Calculated properties

HSE06 predicts that cubic intermetallic ScCo4Zn (F-43m, cubic) (uniaxial strain ε = +3% along [111]) has a calculated energy gap of 0.00 eV. r2SCAN gives KLaSn2O6 (C2/m) a crystallographic density Dx of 4.534 g/cc, an average nearest-neighbor distance ⟨dNN⟩ of 2.089 Å, a cell parameter a of 11.79 Å, a lattice parameter b of 5.661 Å, a lattice parameter c of 6.045 Å and a cell angle beta (conventional cell) of 111.8 degrees. r2SCAN predicts that CaIrRuGe2 (I-4m2) has a crystallographic density Dx of 8.837 g/cc, an average nearest-neighbor distance ⟨dNN⟩ of 2.598 Å, a cell parameter a of 4.216 Å, a lattice parameter c of 10.12 Å and an Ir-site bond length averaged over the 4 nearest neighbours of 2.433 Å. PBEsol predicts that monoclinic Cd3Mg2S4Se (Cm, monoclinic) has a harmonic average of the effective mass of holes over crystal directions of 0.433 m_0, a GH of 17.12 GPa, a Young's modulus (Voigt–Reuss–Hill average) of 46.71 GPa, an ω_max(Γ) of the simulation cell of 345.1 1/cm, an enthalpy of mixing ΔH_mix from the Cm end members Mg2Cd3Se5 and Mg2Cd3S5 of 10.27 meV per atom and a νH of 0.364. r2SCAN+D3(BJ) gives rhombohedral BaBiO3 (uniaxial strain ε = -0.8% along [0001]) a calculated Eg (direct) of 1.339 eV. MACE-MPA-0 (machine-learned potential) predicts that Ti2PtLiIn2 (P-6m2) has a GH of 43.36 GPa, a Young's modulus (Voigt–Reuss–Hill average) of 113.4 GPa, a C11 of 197.7 GPa, a C12 of 93.50 GPa, a C13 of 48.01 GPa and a C33 of 137.4 GPa. GLLB-SC predicts that orthorhombic BiO3Sb (Pna21, orthorhombic) (+3% strain along [100], no Poisson relaxation) has a calculated Eg (direct) of 4.186 eV. HSE06 predicts that cubic intermetallic Mn2FeSn (F-43m, cubic) (remark: without LO-TO splitting) has a maximum zone-center phonon frequency (no LO-TO splitting) of 196 1/cm. PBEsol predicts that cubic intermetallic SrMg5 (F-43m, cubic) has a lowest q = 0 optical phonon frequency ν_opt (minus sign if imaginary) of 107.4 1/cm, an electron-phonon interaction constant lambda of 0.374 and an electronic MFP λe (T = 300 K) of 9.787 nm. HSE06 predicts that Cd2As2O7 (C2/c) (remark: doubtful) has a formation energy per atom of -1.32 eV atom⁻¹. GFN1-xTB (tight binding) gives trigonal Al3As2P (P3m1, trigonal) (biaxially strained by +0.8% in the (0001) plane) an E_strain of 1.188 meV per atom and a mean in-plane normal stress in the tension-positive convention of 1.086 GPa. HSE06 gives trigonal Bi4GeTe7 (P-3m1, trigonal) (-3% (0001) biaxial strain, out-of-plane dimension fixed) a calculated Eg (direct) of 0.940 eV. When unstrained Bi4GeTe7 (P-3m1) is measured, the band gap is 0.21 eV (powder, temperature dependence of resistivity in the intrinsic region).